First-principles data

HSEsol run on Ba12Mn23BeP24 (I222) (remark: the magnetic order is undecided) finished: max. atomic moment = 4.02 μ_B, spontaneous magnetization = 0.05 T
r2SCAN+U run on Ba2Fe2SiO7 (P21) finished: max. atomic moment = 3.75 μ_B, spontaneous magnetization = 0.00 T, min(E_non-FM) − E_FM = -132 meV per magnetic atom
r²SCAN run on Sc2Zr2Mn3Ni3Ru2 (P-6m2) finished: max. atomic moment = 2.84 μ_B, spontaneous magnetization = 0.00 T, magnitude of the spin polarisation of the Fermi-level density of states = 0.00 %, min(E_non-FM) − E_FM = -194 meV per magnetic atom
r2SCAN+U run on Li10Co(AsO4)4 (Pm) finished: max. atomic moment = 2.52 μ_B, spontaneous magnetization = 0.00 T, min(E_non-FM) − E_FM = -2 meV per magnetic atom
HSE run on t-lithium manganese dioxide finished: max. atomic moment = 3.27 μ_B, spontaneous magnetization = 0.00 T, min(E_non-FM) − E_FM = -63 meV per magnetic atom; vs experiment: LiMnO2 (Pmmn): ordered moment 3.69 μB (for Mn, 11 K, neutron powder diffraction)
r²SCAN run on HfMn2 (P63/mmc) finished: max. atomic moment = 3.19 μ_B, spontaneous magnetization = 0.00 T, magnitude of the spin polarisation of the Fermi-level density of states = 0.00 %, min(E_non-FM) − E_FM = -199 meV per magnetic atom
r2SCAN+U+rVV10 run on (VO)2(SO4)2·H2O (P-1) finished: max. atomic moment = 0.73 μ_B, spontaneous magnetization = 0.11 T, min(E_non-FM) − E_FM = 1 meV per magnetic atom
r²SCAN run on FeRh3Al4 (P4/mmm) (remark: the magnetic order is undecided) finished: max. atomic moment = 1.98 μ_B, spontaneous magnetization = 0.06 T, magnitude of the spin polarisation of the Fermi-level density of states = 2 %, min(E_non-FM) − E_FM = -7 meV per magnetic atom
r²SCAN run on PbCu5Pt2O12 (Pn-3) finished: max. atomic moment = 0.80 μ_B, spontaneous magnetization = 0.17 T, magnitude of the spin polarisation of the Fermi-level density of states = 83 %, min(E_non-FM) − E_FM = 34 meV per magnetic atom
r²SCAN run on Nb3V7O20 (P1) (remark: the magnetic order is undecided) finished: max. atomic moment = 1.33 μ_B, spontaneous magnetization = 0.37 T, magnitude of the spin polarisation of the Fermi-level density of states = 100 %, min(E_non-FM) − E_FM = 3 meV per magnetic atom
r2SCAN+rVV10 run on KLaCo3Ge3 (P4/nmm) finished: max. atomic moment = 1.44 μ_B, spontaneous magnetization = 0.00 T, magnitude of the spin polarisation of the Fermi-level density of states = 0.00 %
r²SCAN run on La2Gd2Si2O7S3 (I41/amd) (remark: the magnetic order is undecided) finished: max. atomic moment = 6.90 μ_B, spontaneous magnetization = 0.00 T, min(E_non-FM) − E_FM = -1 meV per magnetic atom
r²SCAN run on Fe2OsAl2 (I4/mmm) finished: max. atomic moment = 2.75 μ_B, spontaneous magnetization = 0.00 T, magnitude of the spin polarisation of the Fermi-level density of states = 0.00 %, min(E_non-FM) − E_FM = -19.5 meV per magnetic atom
r²SCAN run on Sr3La5Mn4Ta4O24 (P1) finished: max. atomic moment = 4.17 μ_B, spontaneous magnetization = 0.20 T, min(E_non-FM) − E_FM = -3 meV per magnetic atom
r²SCAN run on Nb3Pd2Se2S4 (R3m) finished: max. atomic moment = 0.06 μ_B, spontaneous magnetization = 0.01 T, magnitude of the spin polarisation of the Fermi-level density of states = 1 %
r²SCAN run on ZnRhO3 (R-3) (remark: the magnetic order is undecided) finished: max. atomic moment = 0.49 μ_B, spontaneous magnetization = 0.22 T, magnitude of the spin polarisation of the Fermi-level density of states = 99 %, min(E_non-FM) − E_FM = 5 meV per magnetic atom
r²SCAN run on Co8N (Fm-3m) finished: max. atomic moment = 2.12 μ_B, spontaneous magnetization = 1.70 T, magnitude of the spin polarisation of the Fermi-level density of states = 68 %, min(E_non-FM) − E_FM = 63 meV per magnetic atom
r2SCAN+rVV10 run on Mn4O4(HF)2(H5O2)(OH)4F5 (P-1) finished: max. atomic moment = 2.42 μ_B, spontaneous magnetization = 0.00 T, min(E_non-FM) − E_FM = -10 meV per magnetic atom
r²SCAN run on CsScReIr4Ge2 (P4/mmm) finished: max. atomic moment = 0.82 μ_B, spontaneous magnetization = 0.00 T, magnitude of the spin polarisation of the Fermi-level density of states = 0.00 %, min(E_non-FM) − E_FM = -40.7 meV per magnetic atom
r²SCAN run on NiCo3Te8 (P2/m) finished: max. atomic moment = 1.10 μ_B, spontaneous magnetization = 0.07 T, magnitude of the spin polarisation of the Fermi-level density of states = 32 %
GGA-PBEsol run on Sr3Rh4 (Immm) (remark: the magnetic order is undecided) finished: max. atomic moment = 0.32 μ_B, spontaneous magnetization = 0.00 T, magnitude of the spin polarisation of the Fermi-level density of states = 0.00 %, min(E_non-FM) − E_FM = -2 meV per magnetic atom
r²SCAN run on GdY7Si8O28 (P2) (remark: the magnetic order is undecided) finished: max. atomic moment = 6.85 μ_B, spontaneous magnetization = 0.14 T, min(E_non-FM) − E_FM = 0.0 meV per magnetic atom
r2SCAN+U+rVV10 run on Fe12O13 (P1) finished: max. atomic moment = 3.82 μ_B, spontaneous magnetization = 0.00 T, min(E_non-FM) − E_FM = -78.7 meV per magnetic atom
r²SCAN run on GaTi4Se4S4 (F-43m) finished: max. atomic moment = 0.52 μ_B, spontaneous magnetization = 0.00 T, min(E_non-FM) − E_FM = -8 meV per magnetic atom
r2SCAN+U run on La15AgCu16O48 (I4/mmm) finished: max. atomic moment = 0.79 μ_B, spontaneous magnetization = 0.00 T, min(E_non-FM) − E_FM = -158 meV per magnetic atom
r²SCAN run on La6Nb5SiO24 (P-1) (remark: the magnetic order is undecided) finished: max. atomic moment = 0.39 μ_B, spontaneous magnetization = 0.02 T, min(E_non-FM) − E_FM = 0.0 meV per magnetic atom
r²SCAN run on Gd12V11O36 (P-1) finished: max. atomic moment = 6.85 μ_B, spontaneous magnetization = 1.11 T, min(E_non-FM) − E_FM = -20 meV per magnetic atom
r²SCAN run on CrFe2Co4Pt9 (P4/mmm) (remark: the magnetic order is undecided) finished: max. atomic moment = 3.29 μ_B, spontaneous magnetization = 0.74 T, magnitude of the spin polarisation of the Fermi-level density of states = 54 %, min(E_non-FM) − E_FM = -6 meV per magnetic atom
r2SCAN+U+rVV10 run on Mn2Ti2F15 (P21) (remark: the magnetic order is undecided) finished: max. atomic moment = 3.26 μ_B, spontaneous magnetization = 0.29 T, min(E_non-FM) − E_FM = 0.0 meV per magnetic atom
r²SCAN run on iridium(IV) oxide (Pa-3) finished: max. atomic moment = 0.28 μ_B, spontaneous magnetization = 0.25 T, magnitude of the spin polarisation of the Fermi-level density of states = 22 %, min(E_non-FM) − E_FM = 12 meV per magnetic atom
r²SCAN run on BaMn3O4 (Cccm) finished: max. atomic moment = 3.20 μ_B, spontaneous magnetization = 0.00 T, magnitude of the spin polarisation of the Fermi-level density of states = 0.00 %
r²SCAN run on V6ReFe (I4/mmm) finished: max. atomic moment = 2.00 μ_B, spontaneous magnetization = 0.00 T, magnitude of the spin polarisation of the Fermi-level density of states = 0.00 %, min(E_non-FM) − E_FM = -14 meV per magnetic atom